{"compound": "rhombohedral AgAu3Ga4O8", "space_group": "R-3m", "method": "hybrid DFT (HSE06)", "density [g/cm³]": 9.523, "mean distance to the nearest neighbour [Å]": 2.007, "lattice constant a [Å]": 6.017, "lattice constant c [Å]": 18.45, "mean distance from the Ga site to its 6 nearest neighbours [Å]": 1.999}
{"compound": "tetragonal Na2GeI4", "space_group": "I4/mmm", "method": "DFT-PBEsol", "density [g/cm³]": 3.908, "mean distance to the nearest neighbour [Å]": 2.928, "lattice constant a [Å]": 5.727, "lattice constant c [Å]": 16.22, "mean distance from the Na site to its 9 nearest neighbours [Å]": 3.762}
{"compound": "BiCsSe2", "space_group": "R-3m", "method": "DFT-PBEsol", "density [g/cm³]": 6.280, "mean distance to the nearest neighbour [Å]": 3.104, "lattice constant a [Å]": 4.296, "lattice constant c [Å]": 24.81, "mean distance from the Bi site to its 6 nearest neighbours [Å]": 2.961}
{"compound": "orthorhombic Cs4TlAs3", "space_group": "Pmm2", "method": "DFT (r2SCAN)", "density [g/cm³]": 4.740, "mean distance to the nearest neighbour [Å]": 3.218, "lattice constant a [Å]": 4.421, "lattice constant b [Å]": 5.655, "lattice constant c [Å]": 13.46, "mean distance from the As site to its 2 nearest neighbours [Å]": 2.619}
{"compound": "trigonal RePtSe2Te2", "space_group": "P-3m1", "method": "r2SCAN+rVV10", "density [g/cm³]": 9.420, "mean distance to the nearest neighbour [Å]": 2.615, "lattice constant a [Å]": 3.756, "lattice constant c [Å]": 11.46, "mean distance from the Re site to its 6 nearest neighbours [Å]": 2.709}
{"compound": "Ca2N", "space_group": "R-3m", "method": "rev-vdW-DF2", "density [g/cm³]": 2.227, "mean distance to the nearest neighbour [Å]": 2.417, "lattice constant a [Å]": 3.580, "lattice constant c [Å]": 18.98, "mean distance from the Ca site to its 3 nearest neighbours [Å]": 2.417, "experiment": "a = 3.62 Å"}
{"compound": "NbIr2Co", "space_group": "P4/mmm", "method": "DFT (r2SCAN)", "density [g/cm³]": 15.97, "mean distance to the nearest neighbour [Å]": 2.692, "lattice constant a [Å]": 3.847, "lattice constant c [Å]": 3.766, "shortest distance from Ir to another atom [Å]": 2.692}
{"compound": "Hf3Ge4", "space_group": "Cmcm", "method": "DFT (r2SCAN)", "density [g/cm³]": 10.76, "mean distance to the nearest neighbour [Å]": 2.694, "lattice constant a [Å]": 3.719, "lattice constant b [Å]": 9.963, "lattice constant c [Å]": 13.77, "mean distance from the Hf site to its first shell of neighbours [Å]": 2.806}
{"compound": "monoclinic In5BP4Sb2", "space_group": "Cm", "method": "DFT (r2SCAN)", "density [g/cm³]": 5.110, "mean distance to the nearest neighbour [Å]": 2.418, "lattice constant a [Å]": 15.66, "lattice constant b [Å]": 4.129, "lattice constant c [Å]": 9.942, "β of the conventional cell [°]": 105.8}
{"compound": "tetragonal V2MoSi2", "space_group": "P4/mbm", "method": "DFT (r2SCAN)", "density [g/cm³]": 6.294, "mean distance to the nearest neighbour [Å]": 2.432, "lattice constant a [Å]": 6.436, "lattice constant c [Å]": 3.236, "mean distance from the V site to its 6 nearest neighbours [Å]": 2.497}
{"compound": "rhombohedral LuHfN2", "space_group": "R-3m", "method": "DFT-PBEsol", "density [g/cm³]": 13.15, "mean distance to the nearest neighbour [Å]": 2.269, "lattice constant a [Å]": 3.234, "lattice constant c [Å]": 15.96, "mean distance from the Lu site to its 6 nearest neighbours [Å]": 2.341}
{"compound": "orthorhombic Ni2CuAgIn2", "space_group": "Amm2", "method": "DFT (r2SCAN)", "density [g/cm³]": 8.282, "mean distance to the nearest neighbour [Å]": 2.534, "lattice constant a [Å]": 4.235, "lattice constant b [Å]": 5.468, "lattice constant c [Å]": 8.978, "mean distance from the Cu site to its 10 nearest neighbours [Å]": 2.776}